Calculated properties

Task: estimate the r²SCAN result for ZrTiTa<sub>2</sub>Si<sub>2</sub> in Amm2 (at 6 gigapascals).
Answer: volume 16 Å³/atom

Q: What does MACE-MPA-0+D3(BJ) (machine-learned potential) give for Sn4GeSe10 in P-3m1 (+1.2% uniaxial strain along [1-100])?
A: The volume is 25 Å³/atom.

Task: estimate the PBEsol result for WC-type VN in P-6m2.
Answer: volume 8 Å³/atom
As measured, VN (Fm-3m) has a volume of 8.82 Å³/atom (293 K, diffraction).

Task: estimate the PET-OMat-S+D3(BJ) (machine-learned potential) result for AgAuF<sub>4</sub> in I4/mcm (biaxially strained by -1% in the (001) plane).
Answer: volume 15 Å³/atom
As measured, unstrained AgAuF4 (I4/mcm) has a volume of 15.12 Å³/atom (diffraction).

Task: estimate the PBEsol result for Zr<sub>3</sub>Nb<sub>2</sub>WN<sub>6</sub> in Cmmm.
Answer: volume 11 Å³/atom

Task: estimate the PBE result for Be<sub>3</sub>La<sub>2</sub>P<sub>4</sub> in P-6m2 (biaxially strained by -0.75% in the (0001) plane).
Answer: volume 22 Å³/atom

Task: estimate the PBEsol result for CrWN<sub>2</sub> in Pmm2 (remark: doubtful).
Answer: volume 9 Å³/atom

Q: What does LDA give for Cd2SeTe in R3m?
A: The volume is 30 Å³/atom.

Q: What does LAK give for SnSi<sub>2</sub>Ge<sub>3</sub> in Cm (Cm site ordering)?
A: The volume is 25 Å³/atom.

Q: What does PBE give for TaMoN2 in P-3m1?
A: The volume is 10 Å³/atom.

Task: estimate the LDA result for alpha-GeS.
Answer: volume 19 Å³/atom
Experimentally, GeS (Pnma) has a volume of 20.48 Å³/atom (diffraction).

Q: What does EAM (force field) give for PtCuNi in F-43m?
A: The volume is 14 Å³/atom.

Task: estimate the PBE result for SiPb in P6<sub>3</sub>/mmc.
Answer: volume 26 Å³/atom

Task: estimate the PET-MAD-S 1.6 (machine-learned potential) result for Al<sub>2</sub>NP in R3m (biaxially strained by +0.75% in the (0001) plane).
Answer: volume 15 Å³/atom

Q: What does PET-OMAD-S (machine-learned potential) give for ordered Ga<sub>0.5</sub>In<sub>1.5</sub>O<sub>3</sub> in Cm (biaxially strained by +2.4% in the (001) plane)?
A: The volume is 13 Å³/atom.

Q: What does PBEsol give for diamond (C)?
A: The volume is 6 Å³/atom.
In experiments on C (Fd-3m), the volume is 5.67 Å³/atom (303 K, diffraction).

Q: What does PBE give for rhombohedral ordered In₀.₅Ga₀.₅AlO₃ in R3 (at 4 GPa)?
A: The volume is 10 Å³/atom.

Q: What does SevenNet-l3i5+D3(BJ) (machine-learned potential) give for In<sub>2</sub>AlAsSb<sub>2</sub> in P3m1 (at 4 gigapascals)?
A: The volume is 29 Å³/atom.

Task: estimate the PBEsol result for D022 TaAl<sub>3</sub>.
Answer: volume 16 Å³/atom
When it is measured, the volume is 15.75 Å³/atom (293 K, diffraction).

Task: estimate the MACE-MPA-0+D3(BJ) (machine-learned potential) result for 1T-SnSe<sub>2</sub> in P-3m1 (uniaxial [0001] strain of -2.25%).
Answer: volume 25 Å³/atom
As measured, unstrained SnSe2 (P-3m1) has a volume of 25.64 Å³/atom (diffraction).

Q: What does PBE give for WGe<sub>2</sub>SiO<sub>8</sub> in Immm?
A: The volume is 10 Å³/atom.

Task: estimate the PET-OMAD-S+D3(BJ) (machine-learned potential) result for LaYO<sub>3</sub> in P3m1 (uniaxial [0001] strain of -0.75%).
Answer: volume 14 Å³/atom

Task: estimate the EAM (force field) result for Ti3Pt2CuAl6 in Imm2 (+3% biaxial strain in the (010) plane).
Answer: volume 16 Å³/atom

Task: estimate the PET-OMat-S (machine-learned potential) result for cubic CsPbBr3 in Pm-3m.
Answer: volume 43 Å³/atom
Experiment gives CsPbBr3 (Pm-3m) a volume of 40.45 Å³/atom (diffraction).

Q: What does PBEsol give for CTi<sub>2</sub>O<sub>6</sub> in C2?
A: The volume is 13 Å³/atom.

Task: estimate the PBE result for ordered Sn<sub>0.25</sub>Si<sub>0.25</sub>Ge<sub>0.5</sub> in P-4m2.
Answer: volume 26 Å³/atom

Q: What does r²SCAN give for CuTaS<sub>3</sub> in Pnma (biaxially strained by +0.5% in the (001) plane)?
A: The volume is 20 Å³/atom.
Measurements on unstrained CuTaS3 (Pnma) find a volume of 19.80 Å³/atom (diffraction).

Q: What does PBEsol give for Ag<sub>2</sub>CO<sub>3</sub> in C2/m?
A: The volume is 13 Å³/atom.
In the lab, Ag2CO3 (P21/m) shows a volume of 12.57 Å³/atom (diffraction).

Task: estimate the PET-OMAD-S (machine-learned potential) result for In<sub>4</sub>GaAlSb<sub>6</sub> in P3m1.
Answer: volume 33 Å³/atom

Q: What does PBEsol give for Hf<sub>3</sub>SiO<sub>8</sub> in P2/m?
A: The volume is 11 Å³/atom.

Q: What does PET-OMAD-S (machine-learned potential) give for In2GaAlP4 in P3m1 (P3m1 order with 10% unlike pairs)?
A: The volume is 23 Å³/atom.

Q: What does PET-OMat-S (machine-learned potential) give for orthorhombic Ti<sub>3</sub>Sn (uniaxial [010] strain of -1%)?
A: The volume is 18 Å³/atom.